DFT results

Crystal; Space group; Theory; Calculated energy band gap [eV]; expt.
GaNaTe2; I-42d, No. 122; HSE; 2.30; -
Al13Ga8Mg2Sr8Li8SiN31; P1, No. 1; r²SCAN; 2.55; -
Cd4Se3S; I-42m; HSE; 1.61; -
Al5V5O20·H2O; P1; DD-RSH-CAM; 8.18; -
h-yttrium indium oxide; -; HSE; 3.60; band gap = 3.8 eV (powder, diffuse reflectance edge)
Ta3CsTeSe3S2; Amm2, No. 38; r²SCAN; 0.00; -
bismuth dioxide (BiO2); C2/c, No. 15; r²SCAN; 1.16; BiO2 (monoclinic, C2/c): optical gap = 2.0 eV (powder, UV-Vis diffuse reflectance)
Pt2Si3; P2_1/c, No. 14; r²SCAN; 0.00; -